DFT results

Mn$_3$TaS$_8$ [R$\bar{3}$m, rhombohedral]; rVV10; bulk elastic modulus 41 GPa
InAlCd$_4$Sr$_2$Si$_2$ [C2, monoclinic]; HISS; average volume per atom 24 Å³ per atom
Cd4SSeTe2 [Cm, monoclinic]; HSE06 (remark: without LO-TO splitting); maximum zone-center phonon frequency (no LO-TO splitting) 257 cm^-1
InZr$_2$ [I4/mmm, tetragonal]; SG4; electronic DOS in a window of about ±0.2 eV centered on the Fermi energy 0.975 states/eV per atom; ⟨v$_F$⟩ 3.458 10⁵ m/s
Sn$_2$Pb$_2$Se$_2$TeS [Cm, monoclinic], -0.8% uniaxial strain parallel to [010]; PET-OMAD-S (machine-learned potential) (remark: without LO-TO splitting); maximum zone-center phonon frequency (no LO-TO splitting) 166 cm^-1
MoLuO$_4$Cl [P$\bar{1}$, triclinic], (001) in-plane biaxial strain of +2%; r²SCAN; lowest zone-center optical phonon frequency (negative if imaginary) 60.79 cm^-1; mean electronic dielectric constant ε$_∞$ 3.566; direction-averaged n(0) 1.888
SrIrGa3 [I4mm]; r²SCAN; formation energy -0.6 eV per atom
AlNiCuMg [F$\bar{4}$3m, cubic]; HSE06; electronic DOS in a window of about ±0.2 eV centered on the Fermi energy 0.275 states/eV per atom; ⟨v$_F$⟩ 11.36 10⁵ m/s; isotropic shear modulus μ (Hill approximation) 55.67 GPa; VRH Young's modulus 143.1 GPa; elastic stiffness c11 153.3 GPa; elastic stiffness c12 90.01 GPa
YAg$_2$KCl$_6$ [R$\bar{3}$, rhombohedral]; PBEsol; average volume per atom 29 Å³ per atom
MoTa$_3$AsP$_3$ [Amm2, orthorhombic]; r²SCAN; unit-cell parameter a 3.297 Å; b-axis length 6.669 Å; lattice constant c 11.54 Å; ρ$_{calc}$ 10.56 g/cm3; average nearest-neighbor distance 2.514 Å
ZrCs$_2$F$_6$ [P$\bar{3}$m1, trigonal]; r2SCAN+SOC; average volume per atom 20 Å³ per atom; vs observed: volume 19.81 Å³/atom (diffraction)
MgYSiGe2 [P3m1], on the lattice of MgYGaGe2; HSE06; calculated band gap 0.0 eV
Ca$_6$La$_3$SrK$_2$ [I4mm, tetragonal]; SOGGA; calculated band gap 0.0 eV
α-GeTe [R3m]; HSE06 (remark: without LO-TO splitting); maximum zone-center phonon frequency (no LO-TO splitting) 156 cm^-1; vs observed: highest zone-centre phonon 127 cm⁻¹ (rhombohedral ferroelectric, Raman scattering)
BiMn$_2$ [P4/nmm, tetragonal]; AM05 (remark: not the ground state); formation energy 0.4 eV per atom
Zr$_2$AsPTeSe [Cm, monoclinic]; HSE06; energy relative to the composition-weighted average of Zr$_2$As$_2$TeSe and Zr$_2$P$_2$TeSe in their Imm2 forms 0.420 meV per atom
PtHfSe$_2$Te$_2$ [Cm, monoclinic]; r²SCAN; calculated band gap 0.0 eV
Cs2HgS2 [I4/mmm]; PBEsol; formation energy -0.9 eV per atom
AlCdAsS [R3m, rhombohedral]; r²SCAN; bulk elastic modulus 68 GPa
hexagonal close-packed Ni, shear strain of +1.5% between the [1$\bar{1}$00] and [11$\bar{2}$0] directions; HSE06 (remark: doubtful: the cell isn't fully relaxed); electronic DOS in a window of about ±0.2 eV centered on the Fermi energy 0.360 states/eV per atom; DOS spin polarization near E$_F$ -40.70 %; highest spin moment of any atom 0.989 μB; ΔE vs. the undeformed cell 49.11 meV per atom; τ 11.91 GPa; vs observed: unstrained Ni (Fm-3m): ordered moment 0.62 μB (for Ni, neutron scattering)
ScGeIO6 [P312], on the lattice of ScPbIO6; MACE-MPA-0 (machine-learned potential) (remark: without LO-TO splitting); maximum zone-center phonon frequency (no LO-TO splitting) 625 cm^-1
CdBe$_3$S$_3$Se [R3m, rhombohedral]; r²SCAN; formation energy -0.9 eV per atom
SrGaAlS4 [P4/nbm], lattice parameters set to SrGaAlSe4 values; r²SCAN; ε(0) 11
InAgPdCo [Pmmm, orthorhombic], constrained to the PtPdAgIn lattice; rMS-RPBEl; calculated band gap 0.0 eV
Y2PtCuAl4 [Amm2]; PET-MAD-S 1.6 (machine-learned potential); formation energy -0.8 eV per atom
AlCu$_3$ [I4/mmm, tetragonal]; HSE06; electronic DOS in a window of about ±0.2 eV centered on the Fermi energy 0.245 states/eV per atom; ⟨v$_F$⟩ 13.07 10⁵ m/s
Hg$_3$BeS$_4$ [I$\bar{4}$2m, tetragonal]; MS0; formation energy -0.4 eV per atom
RuCo$_3$Sr$_8$ [Pm$\bar{3}$m, cubic]; HSE06 (remark: doubtful); magnetic moment 0.5 μB per atom
MgAsO$_3$ [R$\bar{3}$, rhombohedral]; SevenNet-0 (machine-learned potential); elastic stiffness c44 63.23 GPa; Voigt-Reuss-Hill Poisson ratio ν$_{VRH}$ 0.295; speed of sound (longitudinal, polycrystalline) 7.105 km s⁻¹; polycrystalline shear wave velocity 3.832 km s⁻¹; Debye temperature from elastic constants 572.0 K
ZrWCoSi2 [I-4m2], +1.5% biaxial strain in the (110) plane; SevenNet-l3i5 (machine-learned potential); average volume per atom 16 Å³ per atom
AgNi$_3$Ru$_2$ [P4/mmm, tetragonal]; HSE12s; calculated band gap 0.0 eV
TaNb2Ti2N5 [P3m1]; PBEsol; lowest zone-center optical phonon frequency (negative if imaginary) 88.36 cm^-1; basal-plane resistivity due to electron-phonon scattering at room temperature 24.97 micro-ohm cm; phonon contribution to the c-axis resistivity at room temperature 170.2 micro-ohm cm; electron-phonon coupling constant λ 0.331; mean free path of electrons at room temperature 5.583 nm